Calculated properties

When the (001) surface of TlBi(AsO$_4$)$_2$ in I$\bar{4}$ is calculated with HSE06, with the vacuum from r2SCAN+rVV10, the IP (HSE06) is 8.33 eV and the HSE06 electron affinity is 5.65 eV.
We ran HSE06 on LiAgF$_6$ in P$\bar{3}$1c and found that its calculated E$_g$ (direct) is 3.61 eV.
When SrPb(BO3)2 in R-3 is calculated with r2SCAN+rVV10, the heat of formation is -2.4 eV atom⁻¹.
We ran PBEsol on HfO2: monoclinic HfO2 with 2 Ta added, and 2 Hf and 1 O removed, in charge state +2, structure 68bcdd and found that its energy change from the start is -0.02 eV.
We ran r2SCAN on AlN: AlN with 1 Ge, 1 O and 1 H added, and 1 Al and 2 N removed, structure ec6509 and found that its energy change from the start is -3.41 eV.
When GaAs (dopant: Be, doping density: 10^19.35/cm³, growth: 480 °C at anion share 0.7) is calculated with r2SCAN (remark: an upper limit), the log₁₀(compensating charge density/cm⁻³) is 12.
We ran r2SCAN+rVV10 on the (001) surface of thallium silver gold telluride (TlAg₂AuTe₂) in C2/m and found that its ionization potential is 3.6 eV.
When CaScGe2 in P21/m is calculated with PBEsol, the theoretical density is 4.55 g/cm3 and the density of states at the Fermi energy is 0.55 per eV per atom.
When PrNiSi in I4$_1$md is calculated with r2SCAN, the heat of formation is -0.7 eV atom⁻¹.
We ran r2SCAN+rVV10 on antiperovskite La3AlN in Pm-3m and found that its net magnetization is 0.0 μB per atom.
When cubic perovskite lithium barium hydride is calculated with HSE06, the calculated E$_{gap}$ is 3.3 eV.
We ran r2SCAN+rVV10 on PbSnTe$_2$ in P4/nmm and found that its calculated E$_{gap}$ is 0.5 eV.
When Zn$_5$O$_2$(PO$_4$)$_2$ in P2$_1$/c is calculated with r2SCAN, the volume is 11 Å^3/atom.
We ran r2SCAN on Chevrel-phase LaMo$_6$Se$_8$ (remark: the magnetic order is undecided) and found that its net magnetization is 0.0 μB per atom.
When Ta$_7$Mo$_2$In in P4/nmm is calculated with r2SCAN+rVV10, the heat of formation is 0.0 eV atom⁻¹.
When hydrogen at an interstitial site in As$_4$TeSe$_5$ in P2$_1$ is calculated with r2SCAN+rVV10, against HSE06's band edges, the donor ionisation energy (E$_C$ − E$_D$) is 0.94 eV, the H$_i$ acceptor level above the VBM is 0.92 eV and the deepest defect level measured from the nearest band edge is 0.92 eV.
When Li$_2$PbZnO$_4$ in I$\bar{4}$ is calculated with r2SCAN, the net magnetization is 0.0 μB per atom.
We ran r2SCAN on LuOs3B2 in P6/mmm and found that its volume is 13 Å^3/atom. Experimentally, LuOs3B2 (P6/mmm) has a volume of 13.16 Å³/atom (diffraction).
We ran r2SCAN on Ra$_2$SrTeO$_6$ in Fm$\bar{3}$m and found that its ε$_{inf}$ is 3.68, its lowest optical phonon frequency at Γ is 42 1/cm and its ω$_{max}$(Γ) with LO–TO splitting is 725 1/cm.
When the (311) surface of AcO in Fm$\bar{3}$m is calculated with PBE, the work function is 2.4 eV.
When Sr$_2$Pt in Pnma is calculated with r2SCAN, the theoretical density is 6.57 g/cm3, the decomposition energy (negative if stable) is 40 meV atom⁻¹, the energy of cohesion is 3.76 eV atom⁻¹ and the density of states at the Fermi energy is 0.26 per eV per atom.
We ran r2SCAN+rVV10 on Sc$_3$BBi in Pm$\bar{3}$m and found that its volume is 20 Å^3/atom.
When Hg$_2$GeO$_4$ in Ccce is calculated with r2SCAN+rVV10, the heat of formation is -1.0 eV atom⁻¹.
When AlIn3As2Sb2 on InAs at −1% strain, cation first is calculated with PBEsol, the magnitude of ε$_{barrier}$ is 2.90 %.